1. C10H10AuN2S8 (P-1): TASK computed VBM–CBM gap 0.3 eV
2. Pb3Sn3S4Se2 (P3m1), uniaxial strain ε = -1% along [11-20]: DFT-HSE06 (remark: doubtful: the cells may differ in a second way, such as a distortion that only some of them made, so their differences needn't come from the stated change) computed VBM–CBM gap 0.4 eV
3. TaPd7 (I4/mmm): DFT-HSE06 computed VBM–CBM gap 0.0 eV
4. Pt3NiSe8 (R-3m): OFR2 computed VBM–CBM gap 0.0 eV
5. Cd7S2Se2Te3 (R3m): DFT-HSE06 computed VBM–CBM gap 0.9 eV
6. Ag3AuHg2O8 (P-1), +1% uniaxial strain along [100]: DFT-r2SCAN computed VBM–CBM gap 0.9 eV
7. rock-salt thallium chloride (Fm-3m), (110) in-plane biaxial strain of -1%: DFT-PBEsol computed VBM–CBM gap 2.0 eV; vs observed: unstrained TlCl (Pm-3m): band gap 3.22 eV (indirect)
8. MnGe (manganese monogermanide) (Pm-3m): HSE12s computed VBM–CBM gap 0.0 eV; vs observed: MnGe (P213): band gap 0 eV (a metal, no gap)